fcc Rh was studied in optB86b-vdW, where its electronic DOS in a window of about ±0.4 eV centered on the Fermi energy equals 1.403 states/eV per atom.

In the lab, NaNCO (R3m) at ambient pressure shows a volume of 13.93 Å³/atom (diffraction). NaNCO (R3m) (at 5 GPa) was studied in GGA-PBEsol, where its cell volume per atom equals 12.3 Å³/atom.

In experiments on unstrained GaP (F-43m), the volume is 20.24 Å³/atom (diffraction). Within GFN1-xTB (tight binding), zinc-blende GaP (F-43m) (+0.8% biaxial strain in the (001) plane) is found to have a cell volume per atom of 22.7 Å³/atom.

In experiments on unstrained ZnS (F-43m), the electron mobility is 110 cm²/(V s) (295 K). In experiments on unstrained ZnS (cubic, F-43m), the hole mobility is 0.001 m²/(V s) (298 K). Within PBEsol on HSE06 bands + SOC, zincblende ZnS (biaxially strained by +2% in the (001) plane) is found to have an electron mobility averaged over all directions at 300 K of 442.4 cm2/V·s, a directionally averaged electron mobility in the plane of the applied strain at T = 300 K of 445.0 cm2/V·s, a 300 K electron mobility, perpendicular to the plane of strain of 437.3 cm2/V·s, a μ_p at 300 K (isotropic average) of 66.43 cm2/V·s, a mean μ_p within the strained plane at T = 300 K of 56.60 cm2/V·s and a μ_h (300 K, perpendicular to the strained plane) of 86.09 cm2/V·s.

TaWMo2 (Fm-3m) was studied in GGA-PBEsol, where its unit-cell edge length a equals 6.334 angstrom, its calculated density equals 14.55 g/cc and its average nearest-neighbour interatomic distance equals 2.743 angstrom.

In the lab, Nb2AlC (P63/mmc) shows a resistivity of 39 μΩ cm (211 MAX phase, 300 K). Nb2AlC MAX phase (P63/mmc) was studied in GGA-PBEsol, where its ρ(300 K) equals 16.3 μΩ·cm.

Within r²SCAN, NaTlS2 (R-3m) (remark: doubtful) is found to have a direction-averaged hole mass m_h (harmonic mean) of 0.815 mₑ.

Measurements on unstrained GeO2 (rutile, P42/mnm) find a band gap of 4.68 eV. rutile GeO2 (P42/mnm) (biaxially strained by +0.5% in the (001) plane) was studied in r²SCAN, where its calculated direct band gap equals 2.228 eV.

Experiment gives CaZn2Sb2 (P-3m1) at ambient pressure a band gap of 0.26 eV (polycrystal, thermal gap from the Seebeck maximum). Within GGA-PBEsol, CaZn2Sb2 (P-3m1) (at 6 GPa) is found to have a calculated band gap of 0.00 eV.

Within GGA-PBEsol, hexagonal ReB2 (P63/mmc) (at 12 GPa) is found to have a ΔV/V of -3.162 %.

Within LDA, half-Heusler HfPtGe is found to have a formation energy per atom of -1.02 eV atom⁻¹.

When MgO (Fm-3m) is measured, a = 4.21 Å (rock-salt, 298 K) and the density is 3570 kg/m³ (323 to 373 K). Within GGA-PBEsol, MgO (Fm-3m) is found to have a unit-cell edge length a of 4.216 angstrom, a calculated density of 3.571 g/cc and an average nearest-neighbour interatomic distance of 2.108 angstrom.

Within GGA-PBEsol, AlB2-type LuB2 is found to have an electronic DOS in a window of about ±0.2 eV centered on the Fermi energy of 0.290 states/eV per atom, a mean carrier speed at the Fermi energy of 6.879 10⁵ m/s, a G_VRH of 185.0 GPa, a Hill-averaged Young's modulus of 417.8 GPa, a C11 of 451.4 GPa and a C12 of 49.43 GPa.

Within rSCAN, TiNbN2 (P-6m2) is found to have a cell volume per atom of 10.3 Å³/atom.

Experimentally, unstrained ZnGeN2 (Pna21) has a volume of 11.40 Å³/atom (diffraction). Within PBEsol+D3, ZnGeN2 (R-3m) (biaxially strained by -2.4% in the (0001) plane) is found to have a cell volume per atom of 9.0 Å³/atom.

Within PET-OMAD-S (machine-learned potential), BaSr3 (Fm-3m) is found to have a formation energy per atom of 0.00 eV atom⁻¹.

Experiment gives CdAs2 (I4122) a hole mass of 0.346 m_e (in the basal plane, cyclotron resonance). Within GGA-PBEsol, CdAs2 (I4122) (remark: doubtful: the gap is so narrow that the bands may be inverted) is found to have a direction-averaged hole mass m_h (harmonic mean) of 0.167 mₑ.

NaLi3I4 (Pm-3m) was studied in rSCAN, where its transverse sound velocity v_t of the polycrystalline aggregate equals 1.778 km/s and its Debye temperature from elastic constants equals 190.5 K.

Within GGA-PBEsol, SnSi5 (I-4m2) (biaxially strained by +3% in the (001) plane) is found to have a strain-induced change in total energy of 16.42 meV atom⁻¹ and a mean in-plane stress σ_∥ (positive = tensile) of 3.794 GPa.

Within PET-OMat-S (machine-learned potential), AlZrC2 (R-3m) is found to have a lowest optical phonon frequency at Γ (imaginary shown as negative) of 173.4 1/cm.

Measurements on unstrained BN (F-43m) find a volume of 5.91 Å³/atom (diffraction). w-BN (P63mc) (-1% biaxial strain in the (10-10) plane) was studied in non-SCC DFTB (tight binding), where its cell volume per atom equals 6.3 Å³/atom.

body-centered cubic Li (biaxially strained by -1.6% in the (001) plane) was studied in PET-OMAD-S (machine-learned potential), where its strain-induced change in total energy equals 0.001 meV atom⁻¹ and its mean in-plane stress σ_∥ (positive = tensile) equals 0.027 GPa.

In experiments on NbB2 (P6/mmm), a = 3.089, c = 3.303 Å (ε, hexagonal) and the density is 6.8 g/cm³ (hexagonal, 298 K). Within GGA-PBEsol, AlB2-type NbB2 is found to have a unit-cell edge length a of 3.094 angstrom, a cell parameter along the c axis of 3.291 angstrom, a calculated density of 6.970 g/cc, an average nearest-neighbour interatomic distance of 2.000 angstrom and an average distance between Nb and its 12 nearest neighbours of 2.429 angstrom.

Within GGA-PBEsol, ZrTaSi2 (P4/mmm) is found to have an electronic DOS in a window of about ±0.2 eV centered on the Fermi energy of 0.534 states/eV per atom, a mean carrier speed at the Fermi energy of 4.454 10⁵ m/s, a G_VRH of 59.23 GPa, a Hill-averaged Young's modulus of 156.3 GPa, a C11 of 219.0 GPa and a C12 of 169.9 GPa.